Simulation summary

V₃Mo₂Re₄N₈ (space group P-6m2) was studied in r2SCAN, where its calculated band gap equals 0.00 eV.
Within DD-r2SCANH with spin-orbit coupling, 3R-MoSeS is found to have a calculated band gap of 1.29 eV. As measured, MoSeS (Janus 1H monolayer, P3m1) has an optical gap of 1.75 eV (monolayer, 77 K, photoluminescence).